Simulation summary

[SCAN] tetragonal Ti2Nb2VN5 in I4mm (remark: doubtful: it includes the strain energy of another functional's geometry): formation energy per atom = -1.39 eV per atom
[rev-vdW-DF2] trigonal W4SeTe7 in P3m1: V/N = 24.8 Å3/atom
[CHGNet 0.3.0 (machine-learned potential)] E-phase TiNiSi, +1% equibiaxial strain in (001): V/N = 13.3 Å3/atom [observed: unstrained TiNiSi (Pnma): volume = 13.19 Å³/atom (diffraction)]
[DFT (LDA)] WSe2, atomically thin sheet, lattice fixed to that of WS2: calculated bandgap energy = 1.49 eV
[DFT-PBE] Li2HfN2 in P-3m1: elastic stiffness constant C33 = 193.5 GPa, elastic stiffness constant C44 = 107.7 GPa, ν_H = 0.159, polycrystalline P-wave velocity = 6.351 km s⁻¹, transverse wave speed c_T in a polycrystalline solid = 4.043 km s⁻¹, θ_D from the mean sound velocity = 612.4 K
[WC] anatase HfO2 in I41/amd: total energy relative to the CaF₂-type structure = -12.98 meV/atom
[rev-vdW-DF2] hexagonal BP in P-6m2: calculated direct band gap = 0.802 eV [observed: BP (F-43m): smallest direct gap = 4.25 eV (film, photo- and electroreflectance)]
[hybrid DFT (HSE06)] monoclinic Cs5RbI6 in P2/m: calculated bandgap energy = 4.60 eV